Calculated properties

When scheelite-type ScVO4 is calculated with PBEsol+U, the volume is 10.4 Å³ per atom. Experiment gives ScVO4 (I41/amd) a volume of 11.72 Å³/atom (diffraction).